DFT results

Experimentally, TaO2 (I41/a) has a volume of 11.31 Å³/atom (diffraction). Within SevenNet-l3i5 (machine-learned potential), TaO$_{2}$ [Pa-3, No. 205] is found to have an atomic volume of 11.0 Å3/atom.
In$_{2}$Ga$_{2}$AlN$_{5}$ [R3m, No. 160] (+1% uniaxial strain along [11-20]) was studied in DFT (LDA), where its atomic volume equals 10.3 Å3/atom.
Experimentally, unstrained Ca2ZnN2 (I4/mmm) has a volume of 16.26 Å³/atom (diffraction). Ca$_{2}$ZnN$_{2}$ [I4/mmm, No. 139] (+2.4% biaxial strain in the (001) plane) was studied in DFT-PBEsol, where its atomic volume equals 16.3 Å3/atom.
Experiment gives SiC (R3m) a volume of 10.33 Å³/atom (diffraction). SiC [P-6m2, No. 187] was studied in GFN1-xTB (tight binding), where its atomic volume equals 9.8 Å3/atom.